{"compound": "PbGe2", "space_group": "P-6m2", "system": "on the lattice of SnGe2", "method": "AM05", "density of states within about 0.4 eV of the Fermi energy [states/eV per atom]": 0.197}
{"compound": "CoFe3", "space_group": "P4/mmm, no. 123", "method": "rSCAN", "density of states within about 0.2 eV of the Fermi energy [states/eV per atom]": 0.346, "⟨vF⟩ [10⁵ m/s]": 5.113, "spin polarization around the Fermi energy [%]": -30.43, "largest single-site spin moment (m_max) [μ_B]": 2.764}
{"compound": "In4TeSe2S", "space_group": "P3m1", "method": "DFT-LDA", "remark": "doubtful: it includes the strain energy of another functional's geometry", "E_form [eV atom⁻¹]": -0.42}
{"compound": "NaCl-type lithium iodide", "system": "at 4 GPa", "observed": "LiI (Fm-3m): highest zone-centre phonon 144 cm⁻¹ (film, far-infrared transmission)", "method": "GGA-PBEsol", "remark": "without LO-TO splitting", "highest phonon wavenumber at q = 0 (without LO–TO splitting) [cm^-1]": 233}
{"compound": "CaO4Zn3", "space_group": "Amm2, no. 38", "method": "r²SCAN", "electron band mass [m₀]": 0.26}
{"compound": "As3B5N2", "space_group": "Imm2, no. 44", "system": "at 4 GPa", "method": "GGA-PBE", "lattice parameter a [angstrom]": 3.068, "lattice parameter b [angstrom]": 15.19, "c-axis lattice parameter [angstrom]": 4.355, "crystallographic density Dx [g/cm3]": 5.021, "nearest-neighbor distance averaged over all atoms [angstrom]": 1.747, "minimum first-shell coordination distance d_min of B [angstrom]": 1.571}
{"compound": "CdMgO6Sn2", "space_group": "R3, no. 146", "system": "at 16 GPa", "method": "MS2", "electron band mass [m₀]": 0.25}
{"compound": "C7GeSi6", "space_group": "R3m, no. 160", "system": "at 3 GPa", "method": "GFN1-xTB (tight binding)", "mean atomic volume [A^3/atom]": 12.2}
{"compound": "WMoS3Se", "space_group": "P3m1", "system": "-1.2% uniaxial strain along [0001]", "method": "PBE+D3(BJ)", "average transverse strain [%]": 0.055}
{"compound": "ZrNb2N3", "space_group": "C2/m", "method": "MACE-MPA-0 (machine-learned potential)", "mean atomic volume [A^3/atom]": 11.5}
{"compound": "C2NbTi", "space_group": "Fd-3m, no. 227", "method": "GGA-PBE", "remark": "doubtful: it includes the strain energy of another functional's geometry", "E_form [eV atom⁻¹]": -0.79}
{"compound": "BiSb3Se2Te4", "space_group": "R3m", "system": "+1% biaxial strain in the (0001) plane", "method": "PBE+D3(BJ)", "mean atomic volume [A^3/atom]": 30.4}
{"compound": "Ta3Ge2Si4", "space_group": "C2", "system": "+2% uniaxial strain along [100]", "method": "GGA-PBE", "lattice parameter a [angstrom]": 4.972, "lattice parameter b [angstrom]": 8.409, "c-axis lattice parameter [angstrom]": 6.646, "crystallographic density Dx [g/cm3]": 9.567, "nearest-neighbor distance averaged over all atoms [angstrom]": 2.600, "minimum first-shell coordination distance d_min of Ta [angstrom]": 2.623}
{"compound": "Al2CdO6Sn", "space_group": "P-3m1, no. 164", "system": "+1.5% biaxial strain in the (0001) plane, other dimensions held", "method": "PBE0", "calculated electronic band gap [eV]": 1.02}
{"compound": "Bi4Si3O12 (bismuth orthosilicate)", "space_group": "I-43d, no. 220", "observed": "volume 14.38 Å³/atom (diffraction)", "method": "DFT-LDA", "mean atomic volume [A^3/atom]": 13.9}
{"compound": "ZrN (zirconium(III) nitride)", "space_group": "P63/mmc, no. 194", "observed": "ZrN (cubic rocksalt, Fm-3m): shear modulus 157 GPa; ZrN (fcc, Fm-3m): Young's modulus 510 GPa", "method": "r²SCAN", "density of states within about 0.2 eV of the Fermi energy [states/eV per atom]": 0.262, "polycrystalline shear modulus in the Voigt-Reuss-Hill approximation [GPa]": 152.9, "modulus of elasticity (Hill average) [GPa]": 383.3, "elastic stiffness constant C11 [GPa]": 501.5, "elastic stiffness constant C12 [GPa]": 147.6, "elastic stiffness constant C13 [GPa]": 121.3}
{"compound": "MoSSe", "space_group": "P63mc, no. 186", "method": "optB88-vdW", "bulk elastic modulus [GPa]": 53}
{"compound": "Pb2SSe", "space_group": "C2/m, no. 12", "method": "DFT-LDA", "mean atomic volume [A^3/atom]": 25.7}
{"compound": "Mg2N4SiSn", "space_group": "I-4, no. 82", "system": "+1.6% uniaxial strain along [001]", "method": "GGA-PBE", "electron band mass [m₀]": 0.25}
{"compound": "rhombohedral elemental antimony", "space_group": "R-3m, no. 166", "observed": "volume 30.20 Å³/atom (diffraction)", "method": "GGA-PBE", "mean atomic volume [A^3/atom]": 31.9}
{"compound": "CNbSiW", "space_group": "R3m, no. 160", "system": "+3.6% biaxial strain in the (0001) plane", "method": "rSCAN", "density of states within about 0.2 eV of the Fermi energy [states/eV per atom]": 0.653, "⟨vF⟩ [10⁵ m/s]": 3.919}
{"compound": "AsGa4P3", "space_group": "Cm, no. 8", "system": "-3% uniaxial strain along [010]", "method": "revPBE+D3(BJ)", "harmonic average of the effective mass of holes over crystal directions [m₀]": 0.186}
{"compound": "In2PSb", "space_group": "P-4m2", "method": "GGA-PBEsol", "mean atomic volume [A^3/atom]": 29.8}
{"compound": "HfO8TiZr2", "space_group": "I-42m, no. 121", "system": "-1.5% biaxial strain in the (110) plane", "method": "GGA-PBE", "total energy per atom referenced to zero strain [meV atom⁻¹]": 2.474, "average in-plane normal stress (+ tensile, − compressive) [GPa]": -2.333}